Computed values

Q: What does PBEsol give for CoRh₂Sn (I4/mmm, #139)?
A: The calculated bandgap is 0.0 eV.

Q: What does r2SCAN give for Ti4CoNi (Cmmm)?
A: The calculated bandgap is 0.0 eV.

Q: What does HISS give for a (100) film of SrInAlTe4 (about 12 Å thick (on the ordered crystal's own axes), with S for the outermost Te)?
A: The calculated bandgap is 2.2 eV.

Task: estimate the r²SCAN+rVV10 result for a nanosheet of 1T-S₂Sn (2 layers).
Answer: calculated bandgap 1.9 eV
When S2Sn (P-3m1) is measured, the band gap is 2.27 eV (monolayer).

Task: estimate the HSE06 result for BHf₃Se₃ (P2₁/m, #11).
Answer: calculated bandgap 0.0 eV

Q: What does HSE06 give for columbite O₂Ti?
A: The calculated bandgap is 4.2 eV.
As measured, O2Ti (Pbcn) has an optical gap of 3.18 eV (nanostructure, roughly, taken as an indirect gap, at an unstated temperature, by EELS and diffuse reflectance, on a nanocrystalline powder).

Q: What does HSE06 give for C₂NbSc (P6₃/mmc, #194)?
A: The calculated bandgap is 0.0 eV.

Q: What does r2SCAN give for the (11-20) surface of Pd7Ag2 (P-31m) (9.6 Å film)?
A: The calculated bandgap is 0.0 eV.

Q: What does HSE06 give for the (001) face of CoSiZr (Pnma, #62) (10.6 Å film)?
A: The calculated bandgap is 0.0 eV.

Task: estimate the BEEF-vdW result for the (110) surface of PtPdTe4 (C2/m) (11.9 Å film).
Answer: calculated bandgap 0.0 eV

Task: estimate the PBEsol+DMFT result for CHf₂N₂V (P3m1, #156).
Answer: calculated bandgap 0.0 eV

Q: What does HSE12s give for the (112̄0) face of AlC₂SnTi₄ (P6̄m2, #187) (6.2 Å film)?
A: The calculated bandgap is 0.0 eV.

Task: estimate the HSE06 result for Be₅MgNiO₈ (Immm, #71).
Answer: calculated bandgap 3.4 eV

Q: What does HSE06+D3 give for a nanosheet of HfS₂ (R3̄m, #166) (4 layers)?
A: The calculated bandgap is 2.0 eV.
Experiment gives HfS2 (P-3m1) a band gap of 1.96 eV (n-type).

Q: What does AM05 give for CGaTiZr₂ (Cmcm, #63)?
A: The calculated bandgap is 0.0 eV.

Task: estimate the LDA result for the (110) face of ordered Sr₀.₈Ca₀.₂Te (I4/mmm, #139) (6.6 Å film).
Answer: calculated bandgap 2.3 eV

Task: estimate the HSE12s result for the (110) face of IrO₄Ti (I4₁md, #109) (9.3 Å film).
Answer: calculated bandgap 0.4 eV

Q: What does HSE06 give for the (112̄0) face of KLiSbTl (R3m, #160) (7.1 Å film)?
A: The calculated bandgap is 0.7 eV.

Q: What does HSE06 give for CIn₄S₂Si (I4̄2m, #121)?
A: The calculated bandgap is 1.2 eV.

Task: estimate the HISS result for the (110) face of AlCoLiTa (F4̄3m, #216) (8.3 Å film).
Answer: calculated bandgap 0.0 eV

Q: What does HSE06 give for a (010)-oriented film of Cr₂MnO₈Ta (about 10 Å thick (on the ordered crystal's own axes), with Se for the outermost O)?
A: The calculated bandgap is 0.0 eV.

Q: What does PBEsol+DMFT give for Ni₂SbSn (Pbcm, #57)?
A: The calculated bandgap is 0.0 eV.

Task: estimate the r²SCAN+D3(BJ) result for a nanosheet of HHfITe (R3m, #160) (1 layer).
Answer: calculated bandgap 2.1 eV

Q: What does PBEsol give for CdMgSe₃Zn (P3m1, #156)?
A: The calculated bandgap is 1.0 eV.

Task: estimate the HSE06 result for CdCu₆Ga₂Mg₃ (P3m1, #156).
Answer: calculated bandgap 0.0 eV

Q: What does PBEsol+DMFT give for AlFeNi₄ (C2/m, #12)?
A: The calculated bandgap is 0.0 eV.

Task: estimate the HSE06 result for a (001) film of CaPtH4 (about 10 Å thick (on the ordered crystal's own axes), with F for the outermost H).
Answer: calculated bandgap 2.5 eV

Task: estimate the B1WC result for As₂Be₂GePSbSi (P1, #1).
Answer: calculated bandgap 0.8 eV

Q: What does HSE06 give for the (100) face of NiRu₄V₃ (I4/mmm, #139) (10.5 Å film)?
A: The calculated bandgap is 0.0 eV.

Task: estimate the HISS result for Mo₄Rh₅Zn (P4/mmm, #123).
Answer: calculated bandgap 0.0 eV

Q: What does HSE03 give for the (100) face of N₄NbTi₄ (I4/m, #87) (6.7 Å film)?
A: The calculated bandgap is 0.0 eV.

Q: What does HSE06+D3 give for a sheet of ScInS3 (P21/m) (2 layers)?
A: The calculated bandgap is 3.0 eV.